crystal, space group, functional, cell volume per atom [Å³/atom], lab value
O7P2Ti, P21/c, r²SCAN, 12.9, -
Al4Fe3, C2/m, r²SCAN, 13.5, -
NiP2, Pnnm, r²SCAN, 13.7, NiP2 (C2/c): volume = 14.50 Å³/atom (diffraction)
Cu3Ni, Pm-3m, r²SCAN, 11.1, -